Calculated properties

Q: What does LDA give for InGa5N5Sb in P3m1?
A: The volume is 14.1 Å³/atom.

Task: estimate the r2SCAN+rVV10 result for Sn<sub>4</sub>S<sub>2</sub>TeSe in Pm.
Answer: volume 27.5 Å³/atom

Q: What does vdW-DF-C09 give for KBrF6 in R-3?
A: The volume is 14.2 Å³/atom.

Q: What does PBEsol give for Hf<sub>2</sub>Ti<sub>3</sub>VN<sub>6</sub> in Cm?
A: The volume is 10.0 Å³/atom.

Q: What does PET-OMat-S (machine-learned potential) give for MoRuCuAl<sub>6</sub> in I4mm?
A: The volume is 17.2 Å³/atom.

Q: What does PBEsol give for 1:2 ordered perovskite Ba<sub>3</sub>MgNb<sub>2</sub>O<sub>9</sub> (at 10 GPa)?
A: The volume is 12.8 Å³/atom.
Experimentally, Ba3MgNb2O9 (P-3m1) at ambient pressure has a volume of 13.65 Å³/atom (diffraction).

Task: estimate the vdW-DF-C09 result for wurtzite GaSb in P63mc (+0.5% biaxial strain in the (0001) plane).
Answer: volume 29.6 Å³/atom

Task: estimate the MACE-MPA-0 (machine-learned potential) result for Mg<sub>4</sub>Zn<sub>3</sub>O<sub>7</sub> in R-3m (+0.75% axial strain in the [0001] direction).
Answer: volume 9.9 Å³/atom

Q: What does PBEsol give for Cu<sub>3</sub>Se<sub>2</sub>Te in P3m1 ((0001) biaxial strain, ε = +2%)?
A: The volume is 20.9 Å³/atom.

Task: estimate the PBE result for rocksalt InN.
Answer: volume 12.9 Å³/atom
Experimentally, InN (P63mc) has a volume of 15.39 Å³/atom (diffraction).

Q: What does PBE give for CaFe<sub>4</sub>Sb<sub>12</sub> in Im-3?
A: The volume is 22.9 Å³/atom.

Q: What does EAM (force field) give for AgCu<sub>2</sub>Al<sub>3</sub> in Fmm2 ((001) biaxial strain, ε = +1.6%)?
A: The volume is 16.0 Å³/atom.

Q: What does r2SCAN give for cubic RbGeI<sub>3</sub> (at 2 GPa)?
A: The volume is 38.5 Å³/atom.
Experiment gives RbGeI3 (Pm-3m) at ambient pressure a volume of 43.07 Å³/atom (diffraction).

Q: What does r2SCAN give for ZrTiN<sub>2</sub> in P4/mmm (at 1.5 GPa)?
A: The volume is 10.9 Å³/atom.

Q: What does PBEsol give for rock-salt SiC in Fm-3m (+2% biaxial strain in the (001) plane)?
A: The volume is 8.4 Å³/atom.
Experiment gives unstrained SiC (R3m) a volume of 10.33 Å³/atom (diffraction).

Q: What does CHGNet 0.3.0+D3(BJ) (machine-learned potential) give for Sc<sub>3</sub>InN<sub>4</sub> in Pm-3m ((001) biaxial strain, ε = -1.6%)?
A: The volume is 11.2 Å³/atom.

Task: estimate the PET-OMat-S (machine-learned potential) result for 4H-Cu (+1% axial strain in the [11-20] direction).
Answer: volume 11.8 Å³/atom
In the lab, unstrained Cu (Fm-3m) shows a volume of 11.58 Å³/atom (diffraction).

Task: estimate the PBE+U result for RbCrSi<sub>3</sub>O<sub>8</sub> in P-1.
Answer: volume 14.8 Å³/atom

Task: estimate the PET-OMAD-S (machine-learned potential) result for Zr<sub>2</sub>MoRu<sub>3</sub>Si<sub>3</sub> in Amm2 ((001) biaxial strain, ε = +0.75%).
Answer: volume 15.0 Å³/atom

Q: What does PBE give for TiNbAl<sub>2</sub> in Pmmm?
A: The volume is 16.5 Å³/atom.

Q: What does PET-OMAD-S (machine-learned potential) give for ilmenite-type LiAsO3 in R-3 (-0.8% biaxial strain in the (0001) plane)?
A: The volume is 9.6 Å³/atom.
As measured, unstrained LiAsO3 (R-3) has a volume of 9.48 Å³/atom (diffraction).

Task: estimate the PBE result for MgZnO<sub>2</sub> in Cm.
Answer: volume 12.3 Å³/atom

Q: What does PET-OMat-S+D3(BJ) (machine-learned potential) give for Ga<sub>6</sub>Al<sub>2</sub>TeSe<sub>7</sub> in P3m1 (at 4 GPa)?
A: The volume is 22.8 Å³/atom.

Q: What does MACE-MPA-0+D3(BJ) (machine-learned potential) give for Mo4S3Se5 in P3m1?
A: The volume is 19.3 Å³/atom.

Task: estimate the LDA result for Pb<sub>2</sub>CaCl<sub>6</sub> in I4/mmm.
Answer: volume 26.1 Å³/atom

Q: What does PET-OMat-S (machine-learned potential) give for PbHgSSe in Pmm2?
A: The volume is 28.5 Å³/atom.

Task: estimate the PBEsol result for ScInSi<sub>2</sub>O<sub>7</sub> in C2.
Answer: volume 11.7 Å³/atom

Q: What does SevenNet-l3i5 (machine-learned potential) give for PtAu in P-6m2?
A: The volume is 16.9 Å³/atom.

Q: What does MACE-MPA-0 (machine-learned potential) give for Ni<sub>3</sub>Sn<sub>2</sub>Bi<sub>2</sub> in Cm (at 6 GPa)?
A: The volume is 18.7 Å³/atom.

Q: What does PBEsol give for SrHfO3 in R3m?
A: The volume is 13.8 Å³/atom.

Task: estimate the r2SCAN result for In<sub>2</sub>Al<sub>4</sub>NP<sub>5</sub> in Cm (+1.5% axial strain in the [100] direction).
Answer: volume 20.3 Å³/atom

Q: What does PBE give for BaCdOS in R3m?
A: The volume is 22.6 Å³/atom.